First-principles data

When tellurantimony (Sb2Te3) is calculated with hybrid DFT (HSE06) (remark: without spin-orbit coupling), the calculated band gap is 0.5 eV. Experiment gives it a band gap of 0.28 eV.
When La3B2N3 in P2/m is calculated with hybrid DFT (HSE06), the calculated band gap is 0.0 eV.
We ran hybrid DFT (HSE06) on SnSe3 in Cmcm and found that its calculated band gap is 0.0 eV.
When ordered Mg0.5Hg0.5Se0.5S0.5 in R3m (start: r²SCAN) is calculated with GW (G0W0 from r2SCAN), the calculated band gap is 1.5 eV.
When BaNd2S4 in Pnma is calculated with DFT (r2SCAN) (remark: 4f levels left out), the calculated band gap is 2.1 eV.
We ran hybrid DFT (HSE06) on wurtzite-stannite Cu2ZnGeS4 in Pmn21 and found that its calculated band gap is 1.8 eV. When it is measured, the band gap is 2.2 eV (orthorhombic).
When CsZnF4 in P4/mmm is calculated with hybrid DFT (HSE06), the calculated band gap is 0.0 eV.
When defect chalcopyrite ZnGa2S4 is calculated with an optimally tuned hybrid with spin-orbit coupling, the calculated band gap is 4.0 eV.
When Sr16Y7Bi8SiO48 in P-1 is calculated with r2SCANh, the calculated band gap is 0.0 eV.
We ran hybrid DFT (HSE06) on La17Sc6WO36 in P1 and found that its calculated band gap is 2.2 eV.
When Ga10Ge2O19 in Cmc21 is calculated with hybrid DFT (HSE06), the calculated band gap is 3.4 eV.
We ran hybrid DFT (HSE06) on BiWSbO6 in C2 and found that its calculated band gap is 3.1 eV.
We ran r2SCANh on Ca8Mg8SbO4(AsO4)7F8 in C2 and found that its calculated band gap is 5.6 eV.
When Li6Pt2Cu in P6/mmm is calculated with DFT (r2SCAN), the calculated band gap is 0.0 eV.
We ran hybrid DFT (HSE06) on ordered In0.5Al0.5Sb in P-4m2 and found that its calculated band gap is 1.2 eV.
We ran r2SCAN+U on Y2MoO6 in C2/c and found that its calculated band gap is 2.5 eV.